Calculated properties

According to r2SCAN+U, MnTiO4 (space group P2/c) has a mean atomic volume of 10 Å³/atom. According to DFT (r2SCAN), Ir₃Ge₇ (space group Im3̄m, No. 229) (no spin) has an E_form of -0.2 eV atom⁻¹. According to r2SCAN+rVV10, Ba₂PCl (space group Pnma, No. 62) has a calculated E_gap of 1.0 eV. According to hybrid DFT (HSE06), CsTaCl₆ (space group Pmn2₁, No. 31) has a calculated E_gap of 4.1 eV. At the hybrid DFT (HSE06) level, BeB₂O₄ (space group P1̄, No. 2) shows a calculated minimum direct energy gap of 9.42 eV, a crystal density of 3.18 g/cm³ and an E_hull (compound itself excluded from the hull) of 12 meV atom⁻¹. At the DFT (r2SCAN) level, Ba₂CrOsO₆ (space group R3̄m, No. 166) shows a largest local moment of 2.23 Bohr magnetons, a magnetization of 0.00 T and an energy of the lowest non-ferromagnetic order relative to the ferromagnetic state of -273 meV per magnetic atom. At the DFT (r2SCAN) level, BaIn₂O₂S₂ (space group P6̄m2, No. 187) shows a crystal density of 4.32 g/cm³, an E_hull (compound itself excluded from the hull) of 203 meV atom⁻¹ and an E_coh of 4.22 eV atom⁻¹. According to r2SCAN+U, NiFe2Cl8 (space group C2/m) has an E_form of -1.0 eV atom⁻¹. According to hybrid DFT (HSE06), Al₂S₃ (space group R3̄c, No. 167) has a calculated minimum direct energy gap of 3.69 eV. Measurements on Al2S3 (P61) find a band gap of 4.1 eV. According to r2SCAN+U, tetragonal spinel CoMn₂O₄ has a crystal density of 5.07 g/cm³ and an E_hull (compound itself excluded from the hull) of -34 meV atom⁻¹. According to DFT (r2SCAN), CuFeCl4 (space group P-42c) has a crystal density of 2.92 g/cm³, an E_hull (compound itself excluded from the hull) of -37 meV atom⁻¹ and an E_coh of 3.27 eV atom⁻¹. At the DFT (r2SCAN) level, Na₄LiF₅ (space group Imm2, No. 44) shows a net magnetic moment μ of 0.0 μB/atom. At the DD-r2SCANH with spin-orbit coupling level, Li₂SrH₄ (space group Cmmm, No. 65) shows a calculated E_gap of 2.9 eV. According to DFT (r2SCAN), Lu₂GeMoO₈ (space group I4̄, No. 82) has a crystal density of 7.82 g/cm³, an E_hull (compound itself excluded from the hull) of -21 meV atom⁻¹ and an E_coh of 6.28 eV atom⁻¹. According to hybrid DFT (HSE06), cotunnite HfO₂ (space group Pnma, No. 62) has a mean atomic volume of 10 Å³/atom. In experiments on HfO2 (P21/c), the volume is 11.53 Å³/atom (diffraction). At the DFT (PBE) level, perovskite TbScO₃ shows a mean atomic volume of 13 Å³/atom. In experiments on it, the volume is 12.39 Å³/atom (diffraction). At the DFT (r2SCAN) level, Zr₂Te (space group P6₃/mmc, No. 194) shows a crystal density of 6.99 g/cm³, an E_hull (compound itself excluded from the hull) of 122 meV atom⁻¹, an E_coh of 5.17 eV atom⁻¹ and a DOS at the Fermi level of 0.43 per eV per atom. According to DFT (r2SCAN), Mg3Ru5PdSn3 (space group I-4m2) has an E_form of -0.2 eV atom⁻¹. At the DFT (r2SCAN) level, Tl₂CuO₄ (space group Cmce, No. 64) shows a crystal density of 9.98 g/cm³, an E_coh of 3.45 eV atom⁻¹ and a DOS at the Fermi level of 0.022 per eV per atom. According to DFT (r2SCAN), K2PtAs2 (space group Cmcm) has a crystal density of 5.14 g/cm³, an E_hull (compound itself excluded from the hull) of 179 meV atom⁻¹, an E_coh of 3.07 eV atom⁻¹ and a DOS at the Fermi level of 0.74 per eV per atom. At the DFT (PBE) level, LiCu₂PS₄ (space group Pmn2₁, No. 31) shows a net magnetic moment μ of 0.0 μB/atom. According to r2SCAN+U, Ti₂O₃ (space group C2/m, No. 12) has an E_form of -3.1 eV atom⁻¹. In the lab, Ti2O3 (β, R-3c) shows a formation enthalpy of -1520.9 kJ/mol (298 K). At the DFT (r2SCAN) level, Lu2Si2O7 (space group C2/m) shows a r2SCAN-calculated ε_inf of 3.10. At the DFT (r2SCAN) level, NaMnCr₃S₆ (space group C2, No. 5) shows a mean atomic volume of 18 Å³/atom. According to DFT (r2SCAN), Y₆CoBi₂ (space group P6̄2m, No. 189) has a mean atomic volume of 28 Å³/atom. According to r2SCAN+rVV10, NbCoB₂ (space group Pnma, No. 62) has an E_form of -0.6 eV atom⁻¹. According to DFT (r2SCAN), Na2C2O4(CO3) (space group P-1) has a mean atomic volume of 14 Å³/atom. At the r2SCAN+D3 level, LiCl·6H₂O (space group R3̄, No. 148) shows an E_form of -1.1 eV atom⁻¹. At the DFT (r2SCAN) level, YbNi (space group Pnma, No. 62) shows a mean atomic volume of 20 Å³/atom. At the DFT (r2SCAN) level, URhPtGaSi (space group Cmme, No. 67) shows a mean atomic volume of 18 Å³/atom. At the DFT (r2SCAN) level, MnPtGa (space group Ima2) shows an E_form of -0.6 eV atom⁻¹. At the DFT (r2SCAN) level, Cs₂MgH₄ (space group Pnma, No. 62) shows a mean atomic volume of 23 Å³/atom. In the lab, it shows a volume of 23.59 Å³/atom (diffraction).